Calculated properties

* BBrClI in P2₁/m, no. 11, (010)-plane biaxial strain: -1%: PBE0 calculated band gap E_g 5.2 eV
* Al₂InN₂Sb in Cm, no. 8: hybrid DFT (HSE06) calculated band gap E_g 0.0 eV
* Cr₂TaNbC₄ (chromium tantalum niobium carbide) in P2/m, no. 10: hybrid DFT (HSE06) calculated band gap E_g 0.0 eV
* ZnAl2Te4 in P-42m: r2SCAN+rVV10 calculated band gap E_g 2.0 eV
* BaPbSc₄O₈ (barium lead scandium oxide) in Pm, no. 6: DFT (PBEsol) calculated band gap E_g 3.8 eV
* NaTiSe₂ (sodium titanium selenide) in C2/c, no. 15: hybrid DFT (HSE06) calculated band gap E_g 1.1 eV
* Cu2Se3 in Cmcm, +1.6% biaxial strain in the (010) plane: DFT-LDA calculated band gap E_g 0.0 eV
* C4H6N4O3S2 in P-1, at 4 GPa: HSE06+D3(BJ) (remark: doubtful: the cell isn't fully relaxed) calculated band gap E_g 4.2 eV
* C₂GeSi in P3m1, no. 156: optB88-vdW calculated band gap E_g 0.0 eV
* SrCu2O3 in Cmmm, +2.4% shear strain between [001] and [010]: PBEsol+DMFT calculated band gap E_g 1.3 eV
* C3H9ISn in P21/m: DD-r2SCANH calculated band gap E_g 6.6 eV
* Mn₂FePtPd₂ intermetallic in P4mm, no. 99, +3% uniaxial deformation along [110], cell otherwise fixed: LDA (VWN) (remark: not the ground state) calculated band gap E_g 0.0 eV
* ZnMoF₆ (zinc molybdenum fluoride) in P4/mmm, no. 123, P4/mmm atomic arrangement with 67% mixed pairs: hybrid DFT (HSE06) calculated band gap E_g 2.1 eV
* TiCu₂Al intermetallic in P4/mmm, no. 123: HSE12 calculated band gap E_g 0.0 eV
* FeCoSi in Pnma, at 5 GPa: hybrid DFT (HSE06) calculated band gap E_g 0.0 eV
* MgZn₅O₆ (magnesium zinc oxide) in C222, no. 21, +1.6% (010) biaxial strain, out-of-plane dimension fixed: HSE06+D3(BJ) calculated band gap E_g 2.7 eV
* Cl₂HgO₂PbSr in Cm, no. 8, same cell size and shape as BaPbHgO₂Cl₂: WC calculated band gap E_g 2.7 eV
* carbon bisulfide in Cmce, no. 64, at 1 gigapascals: r2SCAN+D3(BJ) calculated band gap E_g 2.9 eV
* La₂Ir₅PtCd intermetallic in Cm, no. 8, at 20 gigapascals: vdW-DF-cx calculated band gap E_g 0.0 eV
* O₆SrTeW in P3, no. 143: DFT (PBEsol) calculated band gap E_g 2.8 eV
* CoCuAuNi2 in P4mm, +1.6% biaxial strain in the (001) plane: hybrid DFT (HSE06) calculated band gap E_g 0.0 eV
* C₆H₁₆O₁₄ in P1̄, no. 2, at 1 gigapascals: HLE16 calculated band gap E_g 6.7 eV
* Ta₅W₄Mo intermetallic in P4/mmm, no. 123: HISS calculated band gap E_g 0.0 eV
* CdMgSTe in I-4m2: optB86b-vdW calculated band gap E_g 0.0 eV
* HfSnSe₄ (hafnium tin selenide) in P3̄m1, no. 164, (0001)-plane biaxial strain: +2%: GW (G0W0 from PBE) calculated band gap E_g 1.0 eV
* elemental fluorine in I4/m, no. 87, at 2 gigapascals: HSE06+D3(BJ) calculated band gap E_g 5.9 eV
* CaPdGa intermetallic in P2₁/c, no. 14: rev-vdW-DF2 calculated band gap E_g 0.0 eV
* Co₂FeGa intermetallic in Fm3̄m, no. 225: r2SCAN+SOC calculated band gap E_g 0.0 eV [measured: band gap = 0 eV (metallic, no gap)]
* C22H24S2 in P-1, at 1.5 GPa: GW (G0W0 from r2SCAN) calculated band gap E_g 4.3 eV
* C₁₄H₃₀Cl₂N₄O₈ in P1, no. 1, at 1 gigapascals: HSE06+D3(BJ) calculated band gap E_g 6.1 eV
* C₁₄H₁₆Sb₂S₆ in P1̄, no. 2, at 4 gigapascals: rVV10 calculated band gap E_g 0.4 eV
* Pb₂ZrO₄ (lead zirconium oxide) in I4/mmm, no. 139, at 12 gigapascals: MGGAC calculated band gap E_g 2.1 eV